Simulation summary

With DFT (r2SCAN), we obtain for F2 Mn2 Na2 O3 [No. 12] a highest spin magnetic moment among all atomic sites of 3.780 Bohr magnetons.
Calculations on rock-salt niobium monocarbide [No. 225] (+2.4% biaxial strain in the (001) plane) with DFT-PBE yield an average volume per atom of 11.7 Å³/atom. When unstrained NbC (Fm-3m) is measured, the volume is 11.16 Å³/atom (diffraction).